| Formula | Symmetry | Case | lab value | Functional | Remark | Calculated band gap [eV] |
|---|---|---|---|---|---|---|
| Pt2GeSi | P21/m | (010) surface, 5.5 Å film | - | BLYP | - | 0.00 |
| BeZn$_2$S$_3$(11-20) surface | #156 | film thickness 7.3 Å | - | HSE06@PBE | - | 4.15 |
| GaAl$_2$Sb$_3$ | #156 | - | - | DFT-PBEsol | - | 0.48 |
| Zn3SSe2 | Cmc21 | (100) surface, 11.7 Å film | - | HSE06@PBE | - | 3.19 |
| Bi$_2$Sb$_2$SeTe$_5$ | - | 2D form | - | DFT-PBE | - | 0.66 |
| Bi$_2$Sb$_2$Se$_3$Te$_3$ | #8 | - | - | HSE06@PBE | - | 1.09 |
| NaLi$_5$S$_6$ | #38 | - | - | DFT-PBE | doubtful: the gap is so narrow that the bands may be crossed or inverted | 0.12 |
| In$_4$SbP$_3$ | #215 | - | - | r²SCAN0 | - | 1.46 |
| ε-InSe | P-6m2 | sheet, 2 layers | InSe (P-6m2): optical gap 2.84 eV (film, 1 layer, 300 K, photoluminescence) | PBE+D3(BJ) | - | 1.09 |
| rammelsbergite (NiAs2) | Pnnm | (100) surface, 4.7 Å film | bulk NiAs2 (β, rammelsbergite, marcasite type, Pnnm): band gap 0.05 eV (ceramic, thermal gap, approximate, from data at 400-500 K, resistivity vs temperature) | DFT (LDA) | - | 0.00 |
| strontium zinc tungstate (Sr$_2$ZnWO$_6$) | #14 | (010) face, film thickness 11.4 Å | - | DFT-PBE | - | 2.19 |
| rock-salt LiCl | Fm-3m | (110) surface, 16.1 Å film | bulk LiCl (NaCl structure, Fm-3m): band gap 9.4 eV | WC | - | 5.29 |
| TlGaSeTe | P3m1 | sheet, 2 layers | - | DFT (LDA) | - | 0.58 |
| GST124 (GeSb$_2$Te$_4$) | #160 | 2D form, 1 monolayer | - | DFT-HSE06 | - | 0.60 |
| 3R-LaCuO$_2$ | - | - | - | DFT-HSE06 | - | 3.96 |
| Hg3Bi2S2Cl8 | C2/m | - | optical gap 3.26 eV (at an unstated temperature, by optical measurement) | r²SCAN0+D4 | - | 5.01 |